Crystal & Space group & Theory & Result & experimental value \\
\hline
PtSeS & P3m1 & HSE06 & theoretical smallest direct band-gap energy E$_g$,dir 1.17 eV & - \\
CuCo4GaSe8 & F-43m & HSE06 & theoretical smallest direct band-gap energy E$_g$,dir 1.50 eV & - \\
magnesium rubidium phosphate (RbMgPO$_4$) & Pna2$_1$ & r2SCAN & theoretical smallest direct band-gap energy E$_g$,dir 5.22 eV & - \\
pyrochlore-type lanthanum zirconium oxide & - & HSEsol & theoretical smallest direct band-gap energy E$_g$,dir 5.57 eV; theoretical E$_g$^SOC 5.54 eV; density ρ 6.19 g/cm3; E$_{hull}$ (compound itself excluded from the hull) -54 meV atom⁻¹ & density 5940 kg/m³ \\
HfSiO4 & I41/amd & HSE06 & theoretical smallest direct band-gap energy E$_g$,dir 7.68 eV & - \\
LiPbInO4 & Imma & HSE06 & theoretical smallest direct band-gap energy E$_g$,dir 2.68 eV; theoretical E$_g$^SOC 2.68 eV; density ρ 6.92 g/cm3; E$_{hull}$ (compound itself excluded from the hull) 5 meV atom⁻¹ & - \\
Ag2MgSnSe2S2 & C2 & HSE06 & theoretical smallest direct band-gap energy E$_g$,dir 1.64 eV & - \\
ordered CdSe$_{0.5}$S$_{0.5}$ & I$\bar{4}$2d & HSE06 & theoretical smallest direct band-gap energy E$_g$,dir 1.75 eV; theoretical E$_g$^SOC 1.67 eV; density ρ 5.14 g/cm3; E$_{hull}$ (compound itself excluded from the hull) 5 meV atom⁻¹ & - \\
silver(I) selenide (Ag$_2$Se) & Pnma & HSE06 & theoretical smallest direct band-gap energy E$_g$,dir 0.37 eV & Ag2Se (P212121): band gap 0.08 eV (293 K) \\
PdCrTiO6 & P42nm & r²SCAN+U & theoretical smallest direct band-gap energy E$_g$,dir 0.22 eV; theoretical E$_g$^SOC 0.22 eV & - \\
CdAg$_2$SiS$_4$ & I$\bar{4}$2m & HSE06 & theoretical smallest direct band-gap energy E$_g$,dir 2.26 eV & CdAg2SiS4 (Pmn21): band gap 2.56 eV (powder, diffuse reflectance) \\
AZTS (Ag$_2$ZnSnS$_4$) & I$\bar{4}$2m & HSE06 & theoretical smallest direct band-gap energy E$_g$,dir 1.40 eV; theoretical E$_g$^SOC 1.39 eV; density ρ 4.72 g/cm3; E$_{hull}$ (compound itself excluded from the hull) 19 meV atom⁻¹ & Ag2ZnSnS4 (pirquitasite, I-4): density 4.822 g/cm³ (X-ray density, natural mineral) \\
Pb$_2$UO$_{10}$P$_2$ & P$\bar{1}$ & r2SCAN & theoretical smallest direct band-gap energy E$_g$,dir 2.12 eV & - \\
HgGeTeO6 & P312 & HSE06 & theoretical smallest direct band-gap energy E$_g$,dir 3.19 eV; theoretical E$_g$^SOC 2.29 eV & - \\
tantalum(V) oxide (Ta$_2$O$_5$) & C2 & HSE06 & theoretical smallest direct band-gap energy E$_g$,dir 4.42 eV & Ta2O5 (Amm2): band gap 4.0 eV (powder, diffuse reflectance) \\
ZnCu$_2$SiTe$_2$Se$_2$ & C2 & HSE06 & theoretical smallest direct band-gap energy E$_g$,dir 1.57 eV; density ρ 5.43 g/cm3; E$_{hull}$ (compound itself excluded from the hull) 19 meV atom⁻¹ & - \\
Ni$_2$Gd$_2$O$_5$ & C2/c & HSE06 & theoretical smallest direct band-gap energy E$_g$,dir 3.65 eV; theoretical E$_g$^SOC 3.57 eV & - \\
zirconium oxide (ZrO$_2$) & C2/m & HSE06 & theoretical smallest direct band-gap energy E$_g$,dir 6.35 eV; density ρ 4.63 g/cm3; E$_{hull}$ (compound itself excluded from the hull) 64 meV atom⁻¹ & ZrO2 (monoclinic, P21/c): smallest direct gap 5.3 eV (electron energy loss spectroscopy); ZrO2 (phase not stated): density 6.1 g/cm³ (ceramic, approximate value) \\
titania (TiO$_2$) & P$\bar{3}$m1 & r2SCAN & theoretical smallest direct band-gap energy E$_g$,dir 3.25 eV & TiO2 (anatase, I41/amd): smallest direct gap 3.98 eV (experiment quoted from earlier work) \\
caesium telluride (Cs$_2$Te) & Pnma & HSE06+D3 & theoretical smallest direct band-gap energy E$_g$,dir 2.79 eV; density ρ 4.75 g/cm3; E$_{hull}$ (compound itself excluded from the hull) -157 meV atom⁻¹ & - \\
MnMgTe$_2$ & P$\bar{4}$m2 & HSE06 & theoretical smallest direct band-gap energy E$_g$,dir 3.23 eV; theoretical E$_g$^SOC 3.05 eV & - \\
CuSiAsS & R3m & HSE06 & theoretical smallest direct band-gap energy E$_g$,dir 1.32 eV; theoretical E$_g$^SOC 0.98 eV & - \\
AlCd$_2$CuS$_4$ & I$\bar{4}$ & HSE06 & theoretical smallest direct band-gap energy E$_g$,dir 2.22 eV & - \\
CoBa$_2$TeO$_6$ & P$\bar{3}$m1 & HSE06 & theoretical smallest direct band-gap energy E$_g$,dir 3.29 eV & - \\